Simulation summary

With PET-OMAD-S (machine-learned potential), we obtain for YAg2 in I4/mmm, no. 139 an E_form of -0.34 eV/atom. As measured, YAg2 (I4/mmm) has a formation enthalpy of -0.2757 eV/atom (high-temperature direct synthesis calorimetry). With EAM (force field), we obtain for NiAl9 in P-6m2, no. 187 a bulk modulus K of 82 GPa.